Simulation summary

crystal, symmetry, system, experiment, theory, volume [Å^3/atom]
Y3Co2In4, P-6, -, -, r²SCAN, 21.4
C10H4Br2N4S4, P21/c, at 1 GPa, "C10H4Br2N4S4 (P21/c) at ambient pressure: volume 15.41 Å³/atom (296 K, diffraction)", DFT-LDA, 13.2